Computed values

Calculations on half-Heusler LiInGe (space group F-43m) with optB88-vdW yield a V/N of 22.3 Å³/atom.
Calculations on CdPb3S2Se2 (space group R3m) (-1.5% (11-20) biaxial strain) with PBEsol yield a V/N of 25.1 Å³/atom.
With r2SCAN, we obtain for LaCoInGaBi (space group P-1) (P-1 order) a V/N of 24.3 Å³/atom.
Calculations on AuCuBr6 (space group R-3) with PET-OMAD-S (machine-learned potential) yield a V/N of 26.1 Å³/atom.
Calculations on BaZn2As2 (space group P-3m1) with vdW-DF-C09 yield a V/N of 23.8 Å³/atom. When BaZn2As2 (Pnma) is measured, the volume is 23.19 Å³/atom (diffraction).
With SevenNet-l3i5 (machine-learned potential), we obtain for ZrNiAl-type SnAgEr a V/N of 23.5 Å³/atom.
With PET-MAD-S 1.6 (machine-learned potential), we obtain for the Ag-Cu-In compound AgCuIn (space group P-6m2) (at 6 GPa) a V/N of 16.1 Å³/atom.
Calculations on SiH4 (space group I-43m) (-1.6% (111) biaxial strain) with r²SCAN+rVV10 yield a V/N of 12.4 Å³/atom.
Calculations on TiPo (space group P6_3/mmc) with r2SCAN yield a V/N of 23.8 Å³/atom. Measurements on it find a volume of 22.66 Å³/atom (diffraction).
With PET-OMat-S (machine-learned potential), we obtain for CdZn4Se5 (space group I4/mmm) a V/N of 20.4 Å³/atom.
Calculations on Ni2RhAl3 (space group P3m1) with r²SCAN+rVV10 yield a V/N of 13.0 Å³/atom.
With PET-OMat-S (machine-learned potential), we obtain for the Ru-Pt-Ag-Cu compound RuPt2AgCu4 (space group R-3m) (+1.5% (11-20) biaxial strain) a V/N of 14.0 Å³/atom.
Calculations on Hg6S4SeTe (space group P3m1) with PBEsol yield a V/N of 27.5 Å³/atom.
With r2SCAN, we obtain for the Ni-Cu-Ga compound Ni5CuGa4 (space group P4/mmm) a V/N of 11.7 Å³/atom.
Calculations on the titanium vanadium carbide Ti3V3C4 (space group P3m1) with PBEsol yield a V/N of 11.1 Å³/atom.
Calculations on C4H10F4SnS2 (space group P2_1/c) with LDA yield a V/N of 9.6 Å³/atom.
With LDA, we obtain for the Y-Zn compound Y2Zn17 (space group R-3m) a V/N of 14.0 Å³/atom. Experiment gives it a volume of 16.07 Å³/atom (diffraction).
Calculations on Be3Cd5S7Te (space group Cm) (uniaxially strained by -2% along [010]) with PBEsol yield a V/N of 21.0 Å³/atom.
With OFR2, we obtain for cubic perovskite TiBaO3 a V/N of 12.6 Å³/atom. Experiment gives it a volume of 12.86 Å³/atom (diffraction).
Calculations on the cobalt platinum nickel silicide CoPtNi2Si4 (space group I4mm) (-2.4% (001) biaxial strain) with HISS yield a V/N of 11.4 Å³/atom.
With PBEsol, we obtain for AlIn5As2P4 (space group P1) (+1% (010) biaxial strain) a V/N of 25.5 Å³/atom.
Calculations on the La-Li-Au compound LaLi2Au3 (space group P4/mmm) with MS-B86bl yield a V/N of 18.8 Å³/atom.
With PBEsol, we obtain for Ba2Zr2S5 (space group P4/mmm) a V/N of 24.8 Å³/atom.
With r2SCAN, we obtain for the strontium scandium tantalum oxide Sr2ScTaO6 (space group P4/mmm) (uniaxially strained by +1% along [001]) a V/N of 13.5 Å³/atom.